Volume: theory against experiment

C6H8BKN4 (Cmc21). In the lab it is 10.98 Å³/atom (150 K, diffraction). Calculations give 10.43 Å³/atom with r2SCAN+rVV10.

L12 NbZn3 (Pm-3m). In the lab it is 15.22 Å³/atom (diffraction). Calculations give 14.85 Å³/atom with r²SCAN, 15.41 Å³/atom with optB88-vdW, 14.58 Å³/atom with GGA-PBEsol, 15.13 Å³/atom with HSE, 13.9 Å³/atom with DFT-LDA, 14.58 Å³/atom with PET-OMAD-S (machine-learned potential), 15.21 Å³/atom with GGA-PBE and 15.35 Å³/atom with MACE-MPA-0 (machine-learned potential).

Li2Ti2(PO4)3 (Pbcn). Experiment gives 11.79 Å³/atom (290 K, diffraction). Calculations give 11.87 Å³/atom with r2SCAN+U.

C30H38S12 (P-1). Experiment gives 11.32 Å³/atom (294 K, diffraction). Calculations give 10.49 Å³/atom with r2SCAN+rVV10.

Ho3Ni6Al2 (Im-3m). Measurements give 15.96 Å³/atom (diffraction). Calculations give 15.61 Å³/atom with r²SCAN and 15.86 Å³/atom with GGA-PBE.

C2H4N4 (P21/c). In the lab it is 10.71 Å³/atom (200 K, diffraction), 10.23 Å³/atom (200 K, diffraction) and 10.49 Å³/atom (diffraction). Calculations give 10.34 Å³/atom with rVV10, 10.23 Å³/atom with vdW-DF-cx, 10.16 Å³/atom with r2SCAN+D3(BJ), 9.908 Å³/atom with r2SCAN+rVV10, 10.47 Å³/atom with HSE06+D3(BJ), 9.141 Å³/atom with DFT-LDA and 10.14 Å³/atom with CHGNet 0.3.0+D3(BJ) (machine-learned potential).

BaNb2O6 (P21/c). Experiment gives 13.86 Å³/atom (diffraction). Calculations give 14.35 Å³/atom with GGA-PBE.

Sr9Cr5O18 (Cmc21). Measurements give 13.70 Å³/atom (diffraction). Calculations give 13.72 Å³/atom with r2SCAN+U.

C4H4N8O2 (P21/c). In the lab it is 10.03 Å³/atom (153 K, diffraction). Calculations give 10.13 Å³/atom with HSE06+D3, 9.774 Å³/atom with PET-OMAD-S+D3(BJ) (machine-learned potential), 9.804 Å³/atom with r2SCAN+D3(BJ), 9.63 Å³/atom with r2SCAN+rVV10, 10.24 Å³/atom with HSE06+D3(BJ), 11.01 Å³/atom with MACE-MPA-0+D3(BJ) (machine-learned potential), 9.844 Å³/atom with r2SCAN+D4 and 9.889 Å³/atom with rVV10.

Ti2CS (P63/mmc). In the lab it is 12.49 Å³/atom (diffraction). Calculations give 12.51 Å³/atom with GGA-PBE, 12.75 Å³/atom with LAK, 12.19 Å³/atom with PBE0, 11.85 Å³/atom with DFT-LDA, 12.46 Å³/atom with r²SCAN, 12.33 Å³/atom with optB86b-vdW, 12.2 Å³/atom with HSE and 12.34 Å³/atom with rev-vdW-DF2.

C4H14Cl2N2S2Te (P-1). In the lab it is 12.28 Å³/atom (183 K, diffraction). Calculations give 11.92 Å³/atom with r2SCAN+rVV10.

KNdTe2 (R-3m). Measurements give 36.97 Å³/atom (diffraction). Calculations give 36.9 Å³/atom with r2SCAN+rVV10, 38.21 Å³/atom with SevenNet-l3i5 (machine-learned potential), 38.27 Å³/atom with PET-OMat-S (machine-learned potential), 38.52 Å³/atom with MACE-MPA-0 (machine-learned potential), 37.76 Å³/atom with r²SCAN, 36.15 Å³/atom with GGA-PBEsol, 37.84 Å³/atom with HSE and 38.19 Å³/atom with GGA-PBE.